- CoAg₂PdIn₂ (space group P3m1): DFT-PBEsol total magnetic moment per atom 0.2 μB/atom
- Rh₃Co (space group Pm3̄m), ε = +1.5% along [110], all other strain components zero: DFT-PBEsol total magnetic moment per atom 0.7 μB/atom
- Co4Ga (space group I4/m), spins alternating (001) planes: PBEsol+SOC total magnetic moment per atom 0.0 μB/atom
- LaCoAs₂ (space group P4/nmm): DFT-HSE06 total magnetic moment per atom 0.2 μB/atom
- Rh₂Co₇Ni (space group P3m1), at 20 GPa: DFT-PBEsol total magnetic moment per atom 1.2 μB/atom
- MnSbS₂Br (space group C2/m), -2% equibiaxial strain in (001): DFT (LDA) total magnetic moment per atom 1.0 μB/atom
- LaCeCu₂Si₂ (space group P6̄m2): HSE12s total magnetic moment per atom 0.2 μB/atom
- TaCoNiTi (space group F4̄3m): v2-sregTM total magnetic moment per atom 0.1 μB/atom
- Ni2Fe2Co2Pd (space group Pm), Pm order with 46% unlike pairs: DFT-PBEsol total magnetic moment per atom 1.4 μB/atom
- Zr2Fe2Ir4CoNi3Ga4 (space group Fmm2): DFT-r2SCAN total magnetic moment per atom 0.5 μB/atom
- K₃CrO₈ (space group I4̄2m): PBEsol+SOC total magnetic moment per atom 0.1 μB/atom
- ReNiSn (space group P4̄3m): DFT-PBEsol total magnetic moment per atom 0.1 μB/atom
- ZrMnGaC (space group P6̄m2): TASK total magnetic moment per atom 0.6 μB/atom
- CoW₃ (space group Fm3̄m): AM05 total magnetic moment per atom 0.3 μB/atom
- IrNi₅ (space group P6̄2m), at 16 GPa: vdW-DF-cx total magnetic moment per atom 0.5 μB/atom
- ThCr2Si2-type SmCo₂P₂, uniaxial [001] strain of -1.6%: DFT-PBEsol total magnetic moment per atom 1.4 μB/atom
- La3LuCo4Sn2 (space group Amm2), at 1.5 GPa: DFT-PBEsol total magnetic moment per atom 0.1 μB/atom
- Heusler FeCo2Ge (space group Fm-3m), -1% biaxial strain in the (110) plane: SOGGA total magnetic moment per atom 1.3 μB/atom; vs experiment: unstrained FeCo2Ge (Fm-3m): saturation moment per atom 1.525 μB (polycrystal, magnetometry)
- CrSe (space group Cmcm): DFT (LDA) total magnetic moment per atom 1.9 μB/atom
- Co₂NiAl₅ (space group R3̄m): DFT-PBEsol total magnetic moment per atom 0.4 μB/atom
- Mo₃Co₂Ni (space group P6̄m2): vdW-DF-cx (remark: doubtful: the run may have ended in a false, metastable or unconverged electronic or spin state) total magnetic moment per atom 0.0 μB/atom
- Ru₃Rh₂Co₇ (space group P3m1): BEEF-vdW total magnetic moment per atom 1.0 μB/atom
- L12 CoPt₃, uniaxial [001] strain of +0.5%: LDA (VWN) total magnetic moment per atom 0.7 μB/atom; vs experiment: unstrained Co0.25Pt0.75 (Pm-3m): saturation moment per atom 0.7 μB
- LaTi7O12 (space group Im-3): DFT-r2SCAN total magnetic moment per atom 0.3 μB/atom